Simulation summary

CdZn2Se3 (space group P3m1) | PBE | calculated largest spacing between adjacent energy levels near the Fermi level: 0.711 eV | calculated E$_{gap}$ (HOMO-LUMO): 0.711 eV
Al2GaInSb4 (space group Cm), Te substituting for Sb (next to 3 Al and 1 In), 25% Te doping | PBEsol | calculated largest spacing between adjacent energy levels near the Fermi level: 0.209 eV | calculated E$_{gap}$ (HOMO-LUMO): 0.000 eV
w-BN | PBEsol | calculated largest spacing between adjacent energy levels near the Fermi level: 5.080 eV | calculated E$_{gap}$ (HOMO-LUMO): 5.080 eV [experiment: BN (phase not stated): band gap = 5.8 eV (298 K)]
MgCN$_{2}$ (space group R-3m, No. 166), neutral V$_{Mg}$ center, 32 atoms per supercell | PBEsol (remark: doubtful: the moment doesn't fit the electron count, so bands are partly filled on this k-mesh) | calculated largest spacing between adjacent energy levels near the Fermi level: 3.659 eV | calculated E$_{gap}$ (HOMO-LUMO): 0.000 eV
GaAlAsSb (space group P3m1), neutral As-on-Sb antisite, under -2% of biaxial strain in the (0001) plane (on the ordered crystal's own axes), 36-atom cell | PBE0@PBE | calculated largest spacing between adjacent energy levels near the Fermi level: 1.953 eV | calculated E$_{gap}$ (HOMO-LUMO): 1.953 eV
SiC (space group I-4m2, No. 119), (001) biaxial strain, ε$_{∥}$ = +0.5% | r2SCAN+rVV10 | calculated largest spacing between adjacent energy levels near the Fermi level: 1.654 eV | calculated E$_{gap}$ (HOMO-LUMO): 1.654 eV [experiment: unstrained SiC (phase not stated): band gap = 2.3 eV (298 K, one of two polymorphs)]
La$_{3}$Si$_{2}$N$_{3}$O$_{4}$ (space group Immm, No. 71) | PBE | calculated largest spacing between adjacent energy levels near the Fermi level: 1.020 eV | calculated E$_{gap}$ (HOMO-LUMO): 1.020 eV
2H-WSe$_{2}$, (0001) biaxial strain, ε$_{∥}$ = +4.5% | HSEsol | calculated largest spacing between adjacent energy levels near the Fermi level: 1.127 eV | calculated E$_{gap}$ (HOMO-LUMO): 1.127 eV [experiment: unstrained WSe2 (2H, P63/mmc): band gap = 1.3 eV (time-resolved ARPES)]
SnSi7Ge8 (space group Pm) | PBE | calculated largest spacing between adjacent energy levels near the Fermi level: 0.246 eV | calculated E$_{gap}$ (HOMO-LUMO): 0.246 eV
Sn2HfGeN4 (space group Cm), Sb substituting for Sn (site 1 of 2), 25% Sb | PW91 | calculated largest spacing between adjacent energy levels near the Fermi level: 1.147 eV | calculated E$_{gap}$ (HOMO-LUMO): 0.000 eV
ZnSiO3 (space group C2/m) | PBEsol+D3 | calculated largest spacing between adjacent energy levels near the Fermi level: 3.269 eV | calculated E$_{gap}$ (HOMO-LUMO): 3.269 eV
scandium aluminum indium nitride Sc$_{4}$AlInN$_{6}$ (space group C2/m, No. 12) | PBE | calculated largest spacing between adjacent energy levels near the Fermi level: 0.937 eV | calculated E$_{gap}$ (HOMO-LUMO): 0.937 eV